Be$_{32}$SSe$_{31}$ (#215); DFT-r2SCAN; ρ 4.19 g/cm3; E$_{compound}$ − E$_{competing}$ phases 1 meV/atom; cohesive energy of the solid 4.12 eV/atom
Ca$_{3}$Pd$_{2}$O$_{7}$ (calcium palladium oxide) (#36); DFT-r2SCAN; E$_{form}$ -1.92 eV/atom
In3GaO6 (Ia-3), interstitial Zn; a hydrogen-like model (on r²SCAN's band mass) (remark: a hydrogen-like estimate); position of the defect's donor level below E$_{CBM}$ 0.02 eV; distance of the deepest charge transition level from the closer band edge 0.09 eV
triclinic perovskite BiNiO$_{3}$; r²SCAN+U; bulk elastic modulus 126 GPa
Al$_{5}$Sb$_{3}$Te$_{3}$ (#25); HISS; HISS-predicted energy gap 1.76 eV; calculated difference between the lowest direct and fundamental band gaps (E$_{dir}$ − E$_{g}$) in HISS 0.00 eV
LaNi$_{2}$Si (lanthanum nickel silicide) (#166), (0001) facet; DFT-r2SCAN; oxygen adsorption energy calculated with the r²SCAN functional -3.37 eV; carbon adsorption energy calculated with the r²SCAN functional 1.78 eV; difference in adsorption energies (C minus O) at the r²SCAN level 5.15 eV
intermetallic Y$_{6}$Ni$_{2}$Hg (#71); DFT-r2SCAN; ρ 6.23 g/cm3; E$_{compound}$ − E$_{competing}$ phases 10 meV/atom; cohesive energy of the solid 4.16 eV/atom; DOS at the Fermi level 0.94 per eV per atom
intermetallic Ca$_{4}$ZnIn$_{3}$(1 1 0) (#123); RPBE (remark: on (110), nearest to In); dissociative chemisorption energy of H$_{2}$ with fragments on neighbouring sites at the RPBE level -0.19 eV
Pb$_{16}$CrZr$_{15}$O$_{48}$ (lead chromium zirconium oxide) (#1); DFT-r2SCAN (remark: the magnetic order is undecided); magnetic moment per atom 0.03 μB per atom
intermetallic Ra$_{3}$Zn$_{2}$Ga(0 1 0) (#15); DFT-r2SCAN; surface energy per unit area 0.31 J/m2
PdGe$_{64}$ (palladium germanide) (#166), point defect $\mathrm{H_{i}}$; a hydrogen-like model (on r²SCAN's band mass) (remark: a hydrogen-like estimate); depth of the defect donor level from the conduction band edge (HSE06 hybrid functional) 0.00 eV; deepest defect transition level measured from the nearer of the VBM and CBM (HSE06) 0.00 eV
K$_{2}$CdTe$_{2}$ (potassium cadmium telluride) (#72); r²SCAN+rVV10; volume 37.4 Å³/atom
wurtzite BeO (P63mc), start: r²SCAN, carriers: holes; G0W0 from r²SCAN, with spin-orbit coupling where it matters, at 300 K; hole DOS effective mass (G0W0) 1.86 mₑ
CrVMoO$_{7}$ (chromium vanadium molybdenum oxide) (#2); r²SCANh; magnetic moment per atom 0.00 μB per atom
BCaGaO$_{4}$ (#37); HSE06 with spin-orbit coupling where it matters, at 300 K; conduction-band DOS effective mass from HSE06 0.51 mₑ
R-Nb2O5 (C2/m), interstitial Nb; the study of a defect in HSE06 (with r²SCAN's lattice and size correction); deepest defect transition level measured from the nearer of the VBM and CBM (HSE06) 1.24 eV
CuGe$_{2}$Sb$_{3}$ (#9); DFT-r2SCAN; volume 27.7 Å³/atom
beta-Ga2O3 (C2/m), Li on Ga's site; the study of a defect (r²SCAN, against HSE06's band edges, with one trapped carrier's self-interaction removed); ΔH$_{f}$ of the defect at E$_{F}$ = E$_{VBM}$ + E$_{g}$/2 in its most favorable growth limit 3.30 eV
Mg$_{2}$O$_{8}$Te$_{3}$(0 0 1) (#15); DFT-r2SCAN; surface energy per unit area 0.49 J/m2
pyrochlore Lu$_{2}$O$_{7}$Pt$_{2}$; DFT-HSE06; E$_{form}$ -2.07 eV/atom
CaPt3 (Pm-3m), (221) surface; DFT-r2SCAN; surface energy per unit area 1.29 J/m2
scheelite-type BaWO4 (I41/a); DFT-HSE06; calculated band gap 6.34 eV
N$_{3}$OTi$_{8}$ (#12); r²SCAN+rVV10; ρ 5.00 g/cm3; E$_{compound}$ − E$_{competing}$ phases 20 meV/atom; cohesive energy of the solid 6.33 eV/atom; DOS at the Fermi level 0.86 per eV per atom
sphalerite SeZn; DFT-r2SCAN; shear modulus μ 30 GPa; E 78 GPa; vs experiment: shear modulus = 28.9 GPa (polycrystal, ultrasonic pulse-echo overlap), Young's modulus = 70 GPa
BaTa$_{2}$O$_{6}$ (barium tantalum oxide) (#162), (0001) facet; HSE06, as a correction to r²SCAN (remark: about 2.6 eV more on a face of like energy); E$_{vac}$ − E$_{C}$ (HSE06) -0.58 eV; HSE06 depth of the valence band maximum below the vacuum level 5.41 eV
perovskite O$_{3}$ScV; a search for hops corrected in HSE06 (with a learned potential, which alone relaxed some or all structures); E$_{m}$ (H_i, 3D, HSE06) 0.793 eV
BeSiTe$_{4}$Tl$_{2}$ (#121); DFT-r2SCAN; volume 30.2 Å³/atom
Cu$_{15}$Mg$_{8}$CrO$_{32}$ (copper magnesium chromium oxide) (#12); r²SCAN+U (remark: the magnetic order is undecided); magnetic moment per atom 0.05 μB per atom
TiNb$_{2}$AlB$_{8}$ (titanium niobium aluminum boride) (#191); DFT-r2SCAN; E$_{form}$ -0.68 eV/atom
Co$_{10}$GaB$_{3}$ (cobalt gallium boride) (#225), dilute limit of Sn doping; DFT-r2SCAN; enthalpy of solution of Sn 0.26 eV; enthalpy of solution of Sn at saturation 0.26 eV; ΔV$_{rel}$(Sn) 4.6 Å^3
FeB-type SiTi (#62), point defect $\mathrm{O_{i}}$; DFT-r2SCAN; binding energy of a single interstitial O atom 1.39 eV; partial atomic volume of a single added O atom 10.3 Å^3; difference in total cell magnetic moment (with minus without one interstitial O atom) 0.00 μB
TiSn$_{3}$O$_{8}$ (titanium tin oxide) (#71); rev-vdW-DF2; magnetic moment per atom 0.00 μB per atom